Simulation summary

DFT-r2SCAN gives Mo2P3 (No. 194) a mass density of 6.07 g/cm^3, an energy of cohesion of 4.88 eV atom⁻¹ and a DOS(E_F) of 0.148 per eV per atom.
DFT-r2SCAN predicts that LiSb2Te (No. 164) has an optical transmission window width above the lowest-energy plasmon of 0.00 eV, a width of the hyperbolic energy window of 0.00 eV, a CIELAB chroma of 1, a CIE 1976 lightness (L*) of 96, an a* (CIE 1976 L*a*b*) of 0.00 and a CIE 1976 colour parameter b* of 1.
DFT-r2SCAN predicts that Sc2CoIn (No. 123) (remark: the magnetic order is undecided) has a magnetization M of 0.25 μB per atom.
r²SCAN+D4, averaged at 300 K predicts that BiRhS (No. 198) has a mean hole effective mass m_h* of 0.429 m_0.
vdW-DF3-opt2 gives CsAgCl3 (No. 139) a V/N of 27.0 A^3/atom. Experiment gives it a volume of 28.23 Å³/atom (diffraction).
r²SCAN+rVV10 gives KNiC2 (P4/mmm) a mass density of 2.32 g/cm^3, an E_hull (compound itself excluded from the hull) of 490 meV per atom and an energy of cohesion of 4.85 eV atom⁻¹.
DFT-r2SCAN gives MgAl3 (No. 221) a logarithmic average phonon frequency ω_log of 25.1 meV, a defect-free London length λ_L with the r2SCAN functional of 24 nm, a ξ_clean (r²SCAN) of 3766 nm and a λ⟨ω²⟩ (r2SCAN) of 301 meV².
DFT-HSE06 gives Cs2AgAsBr6 (No. 225) a calculated minimum direct energy gap of 2.63 eV.